compound, space group, case, observed, theory, remark, highest-frequency Γ mode without LO–TO splitting [cm-1]
ordered Cs₀.₅Rb₀.₅H₂P, "Pm, monoclinic", -, -, PBEsol, without LO-TO splitting, 2258
SrPtGe₃, "I4mm, tetragonal", pressurized to 5 GPa, -, HSE12, without LO-TO splitting, 248
ordered Sn₀.₂₅Si₀.₇₅O₂, "C2/m, monoclinic", -, -, PET-OMAD-S (machine-learned potential), without LO-TO splitting, 866
Cu₆Ga₂N, "Fm-3m, cubic", -, -, r²SCAN, doubtful: two programs disagree under PBEsol; without LO-TO splitting, 464
CN, Pnnm, -, "CN (Pbca): highest zone-centre phonon 2340 cm⁻¹ (20 K, Raman spectroscopy)", PBEsol+D3, without LO-TO splitting, 1338
Zr₃W₂, "I4/mmm, tetragonal", cell parameters taken from Ta₃W₂, -, PET-OMat-S (machine-learned potential), without LO-TO splitting, 234
CaMnF₆, "R-3, rhombohedral", +1.5% (0001) biaxial strain, -, SevenNet-l3i5 (machine-learned potential), without LO-TO splitting, 597
SrAg2SiSTe3, Cm, -, -, r²SCAN, without LO-TO splitting, 501
CuY₂S₃, "P-3m1, trigonal", -, -, PBEsol, without LO-TO splitting, 316
ScRh₃B₂, "P6/mmm, hexagonal", -, -, PET-OMAD-S (machine-learned potential), without LO-TO splitting, 643
Mg2HgZn2Te5, R3m, +4.5% shear strain between [0001] and [11-20], -, PET-OMAD-S (machine-learned potential), without LO-TO splitting, 276
1T-PtSe₂, "P-3m1, trigonal", uniaxial strain ε = +1% along [11-20], -, LDA, doubtful: it relaxed to a cell whose proportions differ from the given one's by over 8%; without LO-TO splitting, 220